Calculated properties

crystal	space group	system	functional	result	experimental value
Ba₂CsAsCl₂	P-6m2	-	PBE	elastic modulus C33 40.12 GPa; elastic modulus C44 7.49 GPa	-
trigonal BaSi2	P-3m1	-	PET-OMAD-S (machine-learned potential)	V/N 24.6 Å3/atom	volume 25.20 Å³/atom (diffraction)
diamond-cubic Ge	Fd-3m	-	rev-vdW-DF2	polycrystalline shear modulus in the Voigt-Reuss-Hill approximation 44.70 GPa; aggregate Young's modulus Y (VRH) 107.9 GPa	shear modulus 52 GPa (diamond cubic, 300 K, square root of c44(c11-c12)/2 from single-crystal constants), Young's modulus 132 GPa
ZnSe (zinc selenide)	-	-	PBE	calculated E_g 1.09 eV	band gap 2.6 eV (300 K)
ordered TiSi₀.₇₅Ge₀.₂₅	Fmmm	-	PBEsol	density of states within about 0.2 eV of the Fermi energy 0.582 states/eV per atom	-
Ca-Zr-Rh-In compound CaZrRh₂In₁₀	Pmmm	-3.6% strain applied along the [001] axis	WC	density of states within about 0.4 eV of the Fermi energy 0.414 states/eV per atom	-
ScYTa₂O₈ (scandium yttrium tantalum oxide)	C2	-	PBEsol	V/N 11.5 Å3/atom	-
Hf₃SnO₈ (hafnium tin oxide)	P-4m2	-	PBEsol	V/N 11.0 Å3/atom	-
TaNb2Ru9	Cmmm	-0.8% biaxial strain in the (100) plane	PBEsol	V/N 14.1 Å3/atom	-
Ni-Al compound NiAl₇	P-6m2	+1.5% equibiaxial strain in (0001)	PBEsol	a-axis lattice constant 2.872 Å; unit cell dimension c 17.41 Å; theoretical density 3.305 g/cm^3; average nearest-neighbor distance 2.689 Å; minimum distance from Al to its nearest neighbors 2.443 Å; longest Al bond length in the first coordination shell 2.872 Å	-
SrEu₃O₄ (strontium europium oxide)	Pm-3m	-	PBE	magnetic moment 2.62 μ_B/atom	-
ordered Sn₀.₂₅Ge₀.₇₅	P3m1	-	LDA	a-axis lattice constant 4.122 Å; unit cell dimension c 13.57 Å; theoretical density 5.598 g/cm^3; average nearest-neighbor distance 2.498 Å	-